Computed values

- ZnN₆ (space group C2, No. 5): HSE06 calculated max. energy gap near EF 4.980 eV, calculated E_LUMO − E_HOMO 4.980 eV
- HgZn₅S₄Te₂ (space group R3, No. 146): HSE06 calculated max. energy gap near EF 1.625 eV, calculated E_LUMO − E_HOMO 1.625 eV
- HfW2O8 (space group P-3m1), Ta substituting for W, 1 in 6: r2SCAN calculated max. energy gap near EF 4.080 eV, calculated E_LUMO − E_HOMO 0.000 eV
- GaS (space group R-3m, No. 166): r2SCAN calculated max. energy gap near EF 1.988 eV, calculated E_LUMO − E_HOMO 1.988 eV [experiment: GaS (3-layer polytype, R-3m): band gap = 2.55 eV (film, room-temperature photoluminescence)]
- chalcopyrite MgGeP₂, W-for-Mg substitution (WMg), with 25% tungsten: MS0 calculated max. energy gap near EF 0.421 eV, calculated E_LUMO − E_HOMO 0.000 eV [experiment: undoped MgGeP2 (sphalerite, F-43m): band gap = 2.0 eV]
- Pb₄Sn₂SeTe₅ (space group P3m1, No. 156), Au-for-Pb substitution (AuPb) (site 4 of 4), substitution level 1/12: HSE06 calculated max. energy gap near EF 0.627 eV, calculated E_LUMO − E_HOMO 0.000 eV
- In7GaP7As (space group Pm), Si substituting for P (site 5 of 7), 1 in 14: HSE06 calculated max. energy gap near EF 0.854 eV, calculated E_LUMO − E_HOMO 0.000 eV
- In₇P₆As (space group P1, No. 1): r2SCAN calculated max. energy gap near EF 0.887 eV, calculated E_LUMO − E_HOMO 0.887 eV
- Cd₂Hg₃Zn₂Te₇ (space group Cm, No. 8): HSE06 (remark: doubtful) calculated max. energy gap near EF 0.578 eV
- monoclinic Cu₂SiS₃: LDA calculated max. energy gap near EF 1.164 eV, calculated E_LUMO − E_HOMO 1.164 eV [experiment: band gap = 2.56 eV (powder)]
- TlSe-type InGaTe₂, Ni-for-In substitution (NiIn), substitution level 1/8: SCAN+rVV10 calculated max. energy gap near EF 0.271 eV, calculated E_LUMO − E_HOMO 0.271 eV
- Li₂MgCoF₆ (space group R3, No. 146): HSE06 calculated max. energy gap near EF 5.236 eV, calculated E_LUMO − E_HOMO 5.236 eV, maximum local spin moment 2.728 Bohr magnetons
- chalcopyrite CuInTe₂: GW (G0W0 from r²SCAN) calculated max. energy gap near EF 0.517 eV, calculated E_LUMO − E_HOMO 0.517 eV [experiment: band gap = 0.96 eV]
- stannite-type Cu₂ZnSiTe₄: HSE06 calculated max. energy gap near EF 1.161 eV, calculated E_LUMO − E_HOMO 1.161 eV [experiment: band gap = 1.47 eV (stannite, 300 K, direct)]
- hafnon (HfSiO₄), Sn-for-Hf substitution (SnHf), substitution level 1/6: HSE06 calculated max. energy gap near EF 5.180 eV, calculated E_LUMO − E_HOMO 5.180 eV [experiment: undoped HfSiO4 (amorphous): band gap = 6.0 eV]
- Ga8Te3Se5 (space group Pm), Br substituting for Te (site 1 of 3), 1 in 6: r²SCAN+D3(BJ) (remark: doubtful) calculated max. energy gap near EF 0.630 eV
- ZrRuI₆ (space group P31m, No. 157), Ti-for-Zr substitution (TiZr), substitution level 1/6: SCAN+rVV10 calculated max. energy gap near EF 1.088 eV, calculated E_LUMO − E_HOMO 1.088 eV
- Pb₃S₂Se (space group Cm, No. 8), N-for-Se substitution (NSe) (site 2 of 2), substitution level 1/6: HSE06 calculated max. energy gap near EF 0.767 eV, calculated E_LUMO − E_HOMO 0.000 eV
- AgBiSBr₂ (space group Cmcm, No. 63), Cl-for-S substitution (ClS), substitution level 1/6: HSE06+D3(BJ) calculated max. energy gap near EF 0.927 eV, calculated E_LUMO − E_HOMO 0.000 eV
- MoTlOI₄ (space group P1, No. 1), neutral I monovacancy (VI) (site 2 of 2), 28-atom host supercell: HSE06 (remark: not the ground state) calculated max. energy gap near EF 0.945 eV, calculated E_LUMO − E_HOMO 0.945 eV, net spin magnetisation per cell 5 Bohr magnetons, maximum local spin moment 0.969 Bohr magnetons
- ZrSn₂PtS₈ (space group C2/m, No. 12), Bi-for-Sn substitution (BiSn), substitution level 1/4: HSE06 calculated max. energy gap near EF 0.327 eV, calculated E_LUMO − E_HOMO 0.000 eV
- alpha-quartz GeO₂ (space group P3₁21, No. 152), Se-for-O substitution (SeO), with 16.7% selenium: r²SCAN+rVV10 calculated max. energy gap near EF 2.363 eV, calculated E_LUMO − E_HOMO 2.363 eV [experiment: undoped GeO2 (hexagonal, quartz type, P3121): band gap = 6.6 eV]
- SnGe7Si4 (space group Pm), neutral Si-on-Ge antisite (site 1 of 7), 24-atom cell: HSE06 calculated max. energy gap near EF 0.686 eV, calculated E_LUMO − E_HOMO 0.686 eV
- In₂Ga₃AlAs₆ (space group P2, No. 3), Mg-for-Ga substitution (MgGa) (site 1 of 2), substitution level 1/6: PBEsol calculated max. energy gap near EF 0.236 eV, calculated E_LUMO − E_HOMO 0.000 eV